Computed values

| formula | space group | case | functional | remark | result | experiment |
|---|---|---|---|---|---|---|
| Sr2PtPd | Fm-3m | on the lattice of Ca2PtPd | PBEsol | - | density of states N(E) averaged over approximately E_F ± 0.2 eV 0.162 states/eV per atom | - |
| Mo2AlRh | No. 123 | - | MS2 | - | density of states N(E) averaged over approximately E_F ± 0.2 eV 0.624 states/eV per atom; average Fermi velocity 3.507 10⁵ m/s | - |
| L11 PtCu | No. 166 | at a pressure of 3 GPa | LDA (VWN) | - | density of states N(E) averaged over approximately E_F ± 0.2 eV 0.426 states/eV per atom; average Fermi velocity 7.374 10⁵ m/s | - |
| TaNi3 | No. 221 | - | r2SCAN | - | density of states N(E) averaged over approximately E_F ± 0.2 eV 1.870 states/eV per atom; average Fermi velocity 1.406 10⁵ m/s | - |
| B2 W0.5Mo0.5 | - | - | PBEsol | - | density of states N(E) averaged over approximately E_F ± 0.2 eV 0.518 states/eV per atom; average Fermi velocity 6.427 10⁵ m/s; Drude plasma energy ħω_p averaged over directions 7.669 eV; orientationally averaged ρλ figure of merit 6.994 10⁻¹⁶ Ω m²; relative energy vs. the Cmmm polymorph -10.70 meV/atom | - |
| NiB | No. 194 | - | LDA | - | density of states N(E) averaged over approximately E_F ± 0.2 eV 0.573 states/eV per atom; average Fermi velocity 3.899 10⁵ m/s | - |
| Zr2AlN | R-3m | - | PBEsol | - | density of states N(E) averaged over approximately E_F ± 0.2 eV 0.371 states/eV per atom; average Fermi velocity 4.530 10⁵ m/s; VRH shear modulus G 84.62 GPa; Young's modulus E in the Hill approximation 212.9 GPa; elastic modulus C11 287.4 GPa; elastic modulus C12 65.91 GPa | - |
| MgCu4Sn | F-43m | - | LDA | - | density of states N(E) averaged over approximately E_F ± 0.2 eV 0.145 states/eV per atom | - |
| Ti2Co3Cu | No. 166 | - | r2SCAN | doubtful: the cells may be in different spin or electronic states, so their differences needn't come from the stated change | density of states N(E) averaged over approximately E_F ± 0.2 eV 0.931 states/eV per atom | - |
| Ge3SSeTe4 | P3m1 | - | rVV10 | - | density of states N(E) averaged over approximately E_F ± 0.2 eV 0.666 states/eV per atom | - |
| TaW5 | No. 65 | -3.6% [001] uniaxial strain, lateral dimensions fixed | HISS | - | density of states N(E) averaged over approximately E_F ± 0.2 eV 0.218 states/eV per atom; total energy per atom referenced to zero strain 36.78 meV/atom; uniaxial tensile stress (negative in compression) -21.35 GPa | - |
| Ru2CoAl3 | No. 164 | - | HSE06 | - | density of states N(E) averaged over approximately E_F ± 0.2 eV 0.297 states/eV per atom | - |
| Sc3Bi2 | No. 166 | - | HISS | - | density of states N(E) averaged over approximately E_F ± 0.2 eV 0.860 states/eV per atom | - |
| Hf2Co | I4/mcm | - | TPSS | - | density of states N(E) averaged over approximately E_F ± 0.2 eV 1.024 states/eV per atom | - |
| Mg5Y | No. 65 | +1.2% shear, axes [001] and [100] | r2SCAN | - | density of states N(E) averaged over approximately E_F ± 0.2 eV 0.547 states/eV per atom; total energy per atom referenced to zero strain 0.355 meV/atom; shear component of the stress tensor 0.399 GPa | - |
| SrZn2In | No. 216 | keeping the SrMg2In lattice | LDA (VWN) | - | density of states N(E) averaged over approximately E_F ± 0.2 eV 0.563 states/eV per atom | - |
| ScV3N4 | No. 65 | - | PBEsol | - | density of states N(E) averaged over approximately E_F ± 0.2 eV 0.634 states/eV per atom; VRH shear modulus G 186.4 GPa; Young's modulus E in the Hill approximation 465.0 GPa; ν_H 0.247; polycrystalline longitudinal sound velocity 9.726 km s⁻¹; polycrystalline transverse sound velocity 5.637 km s⁻¹ | - |
| NiZnTe | No. 216 | - | WC | - | density of states N(E) averaged over approximately E_F ± 0.2 eV 0.296 states/eV per atom; average Fermi velocity 5.469 10⁵ m/s | - |
| TaNi | P4/mmm | on the lattice of TaPt | r2SCAN+rVV10 | - | density of states N(E) averaged over approximately E_F ± 0.2 eV 0.865 states/eV per atom; average Fermi velocity 4.377 10⁵ m/s; spin polarization around the Fermi energy -1.07 %; largest atomic spin magnetic moment 0.309 Bohr magnetons | - |
| NiAs-type TiSe | No. 194 | (11-20) biaxial strain, ε_∥ = +2%, ε_⊥ = 0 | PBEsol | - | density of states N(E) averaged over approximately E_F ± 0.2 eV 0.569 states/eV per atom; total energy per atom referenced to zero strain 12.55 meV/atom; mean in-plane stress (negative in compression) 5.829 GPa | - |
| Nb2AlMo | P4/mmm | - | PBEsol | - | density of states N(E) averaged over approximately E_F ± 0.2 eV 0.778 states/eV per atom; average Fermi velocity 3.335 10⁵ m/s; VRH shear modulus G 68.26 GPa; Young's modulus E in the Hill approximation 182.1 GPa; elastic modulus C11 259.1 GPa; elastic modulus C12 146.1 GPa | - |
| Ni3In2Se2 | R-3m | at 8 GPa | PBEsol | - | density of states N(E) averaged over approximately E_F ± 0.2 eV 0.482 states/eV per atom | - |
| D1a WNi4 | - | +1% axial strain in the [100] direction | r2SCAN | - | density of states N(E) averaged over approximately E_F ± 0.2 eV 0.864 states/eV per atom; total energy per atom referenced to zero strain 0.639 meV/atom; uniaxial tensile stress (negative in compression) 1.932 GPa | - |
| ScCo2Sn | Fm-3m | at 15 GPa | optB88-vdW+SOC | - | density of states N(E) averaged over approximately E_F ± 0.2 eV 0.388 states/eV per atom; largest atomic spin magnetic moment 0.585 Bohr magnetons; max. abs. orbital moment on a single atom 0.024 Bohr magnetons | ScCo2Sn (Fm-3m) at ambient pressure: ordered moment 0.55 μB (for Co, magnetization at 5 K) |
| PdAg3N | No. 221 | - | OFR2 | - | density of states N(E) averaged over approximately E_F ± 0.2 eV 0.141 states/eV per atom | - |
| ordered Hf0.5Ti0.5Ge2 | No. 38 | - | r2SCAN | - | density of states N(E) averaged over approximately E_F ± 0.2 eV 0.303 states/eV per atom | - |
| V3Cr | Immm | - | PBEsol | - | density of states N(E) averaged over approximately E_F ± 0.2 eV 1.226 states/eV per atom; average Fermi velocity 3.376 10⁵ m/s | - |
| PtCu2Al3 | No. 65 | - | SCAN | - | density of states N(E) averaged over approximately E_F ± 0.2 eV 0.236 states/eV per atom | - |
| TiIrPt | No. 194 | - | OFR2 | - | density of states N(E) averaged over approximately E_F ± 0.2 eV 0.609 states/eV per atom | - |
| Nb3Zn | No. 221 | keeping the Zr3Zn lattice | r2SCAN | - | density of states N(E) averaged over approximately E_F ± 0.2 eV 1.509 states/eV per atom; average Fermi velocity 2.795 10⁵ m/s; Drude plasma energy ħω_p averaged over directions 5.077 eV; orientationally averaged ρλ figure of merit 7.100 10⁻¹⁶ Ω m² | - |
| AuCu5 | No. 189 | - | MS0 | - | density of states N(E) averaged over approximately E_F ± 0.2 eV 0.323 states/eV per atom | - |
| ZrNbVW | No. 216 | keeping the TiNbVW lattice | mBEEF | - | density of states N(E) averaged over approximately E_F ± 0.2 eV 1.287 states/eV per atom; average Fermi velocity 4.649 10⁵ m/s | - |